How well do first-principles methods describe C5H5ClN2 (P21/c)?

### Volume
| source | value | notes |
|---|---|---|
| lab | 11.51 Å³/atom | 296 K, diffraction |
| r2SCAN+rVV10 | 10.55 Å³/atom | calculated |